Simulation summary

## Al4PSb3 (Pmm2), -1% biaxial strain in the (001) plane
r²SCAN results
direction-averaged hole mass m_h (harmonic mean): 0.311 m_e

## NaBiTi2O6 (#146), pressure: 4 GPa
GLLB-SC results
direction-averaged hole mass m_h (harmonic mean): 1.895 m_e

## AgF (#221), (001)-plane biaxial strain: +2%
LDA results
energy relative to the unstrained structure: 4.340 meV atom⁻¹
direction-averaged in-plane stress σ_ip (positive for tension): 2.979 GPa

## Hg3SSeTe (P3m1), +1.6% biaxial strain in the (0001) plane, other dimensions held
revPBE results
energy relative to the unstrained structure: 4.547 meV atom⁻¹
direction-averaged in-plane stress σ_ip (positive for tension): 1.384 GPa

## YLuSi2O7 (#5), +2.25% uniaxial deformation along [010], cell otherwise fixed
HSE06@PBE results
computed bandgap: 6.62 eV

## Sc4Ti3O12 (#148)
GGA-PBE results
lowest zone-center optical phonon frequency (negative if imaginary): 89.09 1/cm

## Nb3W3PtAl (#146)
PW91 results
E_f: -0.15 eV per atom

## La4AgHgCu2Sb8 (I-42m), -1% uniaxial strain along [001]
GGA-PBE results
remark: doubtful
mean density of states in a window of roughly ±0.4 eV centred on E_F: 0.218 states/eV per atom
energy relative to the unstrained structure: 0.509 meV atom⁻¹

## cubic SrMoO3 (#221)
GGA-PBE results
Voigt-Reuss-Hill Poisson ratio ν_VRH: 0.312
polycrystalline longitudinal sound velocity: 6.897 km/s
polycrystalline shear wave velocity: 3.604 km/s
θ_D^el: 513.8 K
experiment: Debye temperature = 510 K (polycrystal, 89% dense, from elastic constants, ultrasonic pulse-echo sound speeds)

## FeB-type HfSi (#62), (001)-plane biaxial strain: -1%
rev-vdW-DF2 results
mean density of states in a window of roughly ±0.2 eV centred on E_F: 0.231 states/eV per atom

## Ti2CGe MAX phase (#194), [0001] axis strained uniaxially by -1.5%
GGA-PBEsol results
remark: doubtful
density of states at the Fermi energy: 0.388 states/eV per atom

## Si2GeO6 (#21), (001)-plane biaxial strain: +2.25%
GGA-PBEsol results
lattice parameter a: 5.258 angstrom
lattice constant b: 9.251 angstrom
length of lattice vector c: 5.506 angstrom
density ρ: 2.787 g cm⁻³
mean nearest-neighbour (NN) spacing: 1.636 angstrom
minimum distance from Ge to its nearest neighbors: 1.736 angstrom

## Mo6PtAl (#200)
PET-OMat-S (machine-learned potential) results
atomic volume: 15.5 Å^3/atom

## Sn2HfZrO6 (#123), using the Pb2HfZrO6 cell parameters
AM05 results
computed smallest direct gap: 1.760 eV

## CdI2-type MnI2, pressure: 8 GPa
LDA+U results
remark: not the ground state
atomic volume: 26.1 Å^3/atom

## SnSi3 (#115), (110)-plane biaxial strain: +1%
GGA-PBE results
lowest zone-center optical phonon frequency (negative if imaginary): 100.3 1/cm

## NbP (I41md), -3% biaxial strain in the (100) plane
PET-MAD-S 1.6+D3(BJ) (machine-learned potential) results
energy relative to the unstrained structure: 26.58 meV atom⁻¹
direction-averaged in-plane stress σ_ip (positive for tension): -9.363 GPa

## Rh5Ga2As (#55), (100)-plane biaxial strain: +1.5%
GGA-PBEsol results
atomic volume: 13.9 Å^3/atom

## Ge2BiSb3S8 (#8)
rev-vdW-DF2 results
density ρ: 4.976 g cm⁻³
mean nearest-neighbour (NN) spacing: 2.510 angstrom
lattice parameter a: 30.24 angstrom
lattice constant b: 3.512 angstrom
length of lattice vector c: 6.133 angstrom
lattice angle β of the conventional cell: 90.11 °

## CoZn2O3 (#36), non-spin-polarized
GGA-PBE results
atomic volume: 11.6 Å^3/atom

## scheelite-type SrMoO4 (I41/a), +3% uniaxial strain along [001], other dimensions held
GGA-PBE results
computed bandgap: 3.72 eV

## In2GaAlN4 (#115)
GGA-PBEsol results
E_f: -0.49 eV per atom

## YSc3GaN5 (#160), using the YSc3InN5 cell parameters
PET-OMat-S (machine-learned potential) results
remark: without LO-TO splitting
highest optical phonon frequency at Γ: 595 1/cm

## In4N2PAs (Pm)
GGA-PBE results
mean density of states in a window of roughly ±0.2 eV centred on E_F: 0.150 states/eV per atom

## MgZnO2 (#160), (0001)-plane biaxial strain: +2.4%
PET-MAD-S 1.6 (machine-learned potential) results
atomic volume: 12.2 Å^3/atom

## WC-type VN (P-6m2)
GGA-PBEsol results
atomic volume: 8.4 Å^3/atom
experiment: VN (Fm-3m): volume = 8.77 Å³/atom (diffraction)

## Ga3Al3PAs5 (#156)
r²SCAN results
Hill-averaged shear modulus G_H: 47.16 GPa
Hill Young's modulus E_H: 117.7 GPa
elastic stiffness coefficient c11: 149.6 GPa
elastic stiffness coefficient c12: 47.13 GPa
elastic stiffness coefficient c13: 37.18 GPa

## InN
GGA-PBEsol results
lowest zone-center optical phonon frequency (negative if imaginary): 83.71 1/cm

## Ca2SnGeF8 (#99)
r²SCAN+rVV10 results
computed bandgap: 4.13 eV

## SnGe2O6 (#5), (010)-plane biaxial strain: -1%
PBE0@PBE results
computed bandgap: 5.05 eV

## Ta2O5 (Cmmm), at 5 GPa
GGA-PBEsol results
atomic volume: 13.5 Å^3/atom
experiment: Ta2O5 (Pmmm) at ambient pressure: volume = 12.73 Å³/atom (diffraction)

## LiScF4 (#166)
GGA-PBE results
remark: doubtful
electron band mass: 8.00 m_e